First-principles data

PET-OMat-S (machine-learned potential) run on GaCu4AsO8 (I-4m2, tetragonal) finished: polycrystalline shear modulus in the Voigt-Reuss-Hill approximation = 37.86 GPa, Young's modulus (Voigt–Reuss–Hill average) = 98.30 GPa, elastic stiffness coefficient c11 = 260.7 GPa, elastic stiffness coefficient c12 = 108.5 GPa, elastic stiffness coefficient c13 = 58.81 GPa, elastic stiffness coefficient c33 = 49.42 GPa
RPBE run on Zr2LaNaO6 (Pmm2, orthorhombic) finished: theoretical energy band gap = 3.5 eV
PET-OMAD-S (machine-learned potential) run on ordered Cd0.5Zn0.5Se0.5Te0.5 (P3m1, trigonal), biaxially strained by +2.25% in the (11-20) plane finished: total energy per atom referenced to zero strain = 7.401 meV/atom, avg. in-plane stress (+ = tension) = 1.856 GPa
HSE06 run on orthorhombic NbPO5 (Pnma) finished: theoretical lowest direct band-gap energy E_dir = 3.801 eV
HSE06 run on Ti2PbBaO6 (P4mm, tetragonal), constrained to the SrPbTi2O6 lattice finished: theoretical lowest direct band-gap energy E_dir = 3.098 eV
PBE run on InNiCo2 (I4/mmm, tetragonal), biaxially strained by -1.2% in the (001) plane finished: volume = 13 Å³ per atom
PBE0@PBE run on cesium lead tribromide (I4/mcm, tetragonal) finished: theoretical lowest direct band-gap energy E_dir = 2.973 eV
PBE run on rhombohedral elemental antimony (R-3m, rhombohedral), at 6 gigapascals (remark: without LO-TO splitting) finished: ω_max(Γ) = 123 1/cm [measured: Sb (rhombohedral beta-phase (grey arsenic type), R-3m) at ambient pressure: highest zone-centre phonon = 149.2 cm⁻¹ (Raman spectroscopy)]
r²SCAN run on ordered Zr0.75Ti0.25Se2 (Amm2, orthorhombic) finished: mh* (harmonic average over directions) = 0.317 m_0
PBEsol run on Ag6Mo (Fm-3m, cubic), ε_[111] = -1%, uniaxial finished: N(E) within ~0.2 eV of EF = 0.501 states/eV per atom, spin polarization around the Fermi energy = -5.73 %, largest atomic spin magnetic moment = 2.314 μ_B, total energy per atom referenced to zero strain = 0.431 meV/atom, longitudinal stress in uniaxial tension (+) or compression (−) = -0.739 GPa
PBE run on tetragonal LaOCl (P4/nmm) finished: lowest q = 0 optical phonon frequency ν_opt (minus sign if imaginary) = 100.6 1/cm, orientationally averaged electronic relative permittivity εr,∞ = 4.296, long-wavelength refractive index n∞ averaged over polarisation directions = 2.073, birefringence Δn (ne − no) = -0.062
PW91 run on AlSc2N3 (Imm2, orthorhombic), constrained to the In2AlN3 lattice finished: me* = 0.96 m_0
PBEsol run on cubic calcium titanium oxide, at 6 gigapascals (remark: doubtful) finished: mh* (harmonic average over directions) = 1.109 m_0
rev-vdW-DF2 run on Sn2OF2 (C2/m), -2.25% uniaxial strain along [001], other dimensions held finished: total energy per atom referenced to zero strain = 2.144 meV/atom, longitudinal stress in uniaxial tension (+) or compression (−) = -1.192 GPa
HSE06@PBE run on cubic boron nitride, biaxially strained by +2% in the (001) plane, cell otherwise fixed finished: theoretical energy band gap = 5.5 eV [measured: unstrained BN (zincblende, F-43m): band gap = 6.4 eV (300 K)]
PBEsol run on W2Rh2C (R-3m), -2.25% biaxial strain in the (0001) plane finished: N(E) within ~0.2 eV of EF = 0.677 states/eV per atom, total energy per atom referenced to zero strain = 22.02 meV/atom, avg. in-plane stress (+ = tension) = -13.24 GPa
WC run on MoLiP2O8 (P3, trigonal) finished: largest atomic spin magnetic moment = 0.830 μ_B
PET-OMat-S (machine-learned potential) run on InH2F (P4/mmm, tetragonal), ε_[001] = -1.5%, uniaxial finished: volume = 15 Å³ per atom
PBEsol run on Sr2ScNbO6 (P4/mmm) finished: a-axis length = 4.031 Å, lattice parameter c = 8.109 Å, crystallographic density Dx = 5.155 g/cm^3, ⟨dNN⟩ = 2.127 Å
r²SCAN run on Ta3NbC3Si (Immm) finished: a-axis length = 4.647 Å, lattice parameter b = 4.685 Å, lattice parameter c = 9.247 Å, crystallographic density Dx = 11.54 g/cm^3, ⟨dNN⟩ = 2.248 Å
PBE run on NbMn2Al (Fm-3m) finished: volume = 13 Å³ per atom
PBE+D3(BJ) run on tungsten disulphide (P63/mmc, hexagonal), biaxially strained by -2% in the (0001) plane finished: total energy per atom referenced to zero strain = 14.05 meV/atom, avg. in-plane stress (+ = tension) = -6.551 GPa
PBEsol run on cadmium aluminum oxide (Imma, orthorhombic) finished: theoretical energy band gap = 2.1 eV
PBE0 run on ordered InP0.5As0.5 (P3m1, trigonal) finished: theoretical energy band gap = 1.5 eV